DFT results

PBE+U predicts that MnB2O4 (C2/c) has a unit-cell parameter a of 9.733 Å, a lattice parameter b of 5.877 Å, a cell parameter along the c axis of 4.491 Å and a ∠(a, c) of the conventional cell of 107.9 degrees. Measurements on Mg2SiO4 (Pnma) find a = 10.198, b = 5.983, c = 4.753 Å (neutron powder diffraction, on the paper's own axes). Measurements on Mg2SiO4 (Pnma) at ambient pressure find a density of 3.2 g/cm³ (theoretical density). r²SCAN gives forsterite (Mg2SiO4) (Pnma) (at 7.5 GPa) a unit-cell parameter a of 9.943 Å, a lattice parameter b of 5.859 Å, a cell parameter along the c axis of 4.694 Å, a theoretical density of 3.417 g/cm³, a mean distance to the closest neighbouring atom of 1.738 Å and a minimum Mg–neighbor distance d<sub>min</sub> of 2.001 Å. PBE+U predicts that VAgSrF<sub>6</sub> (No. 163) has a unit-cell parameter a of 5.842 Å and a cell parameter along the c axis of 10.04 Å. r²SCAN predicts that Sr<sub>2</sub>MgTeO<sub>6</sub> (No. 123) (at 4 GPa) has a unit-cell parameter a of 3.925 Å, a cell parameter along the c axis of 8.132 Å, a theoretical density of 5.610 g/cm³, a mean distance to the closest neighbouring atom of 2.041 Å, a shortest Mg–neighbor distance in the first coordination shell of 1.962 Å and a maximum distance from Mg to its first-shell neighbors of 1.962 Å.